YbPd2Ge2 (I4/mmm): calculated and measured properties

Band gap
- calculated, r2SCAN meta-GGA: 0.00 eV
- measured: 0 eV (a metal, no gap)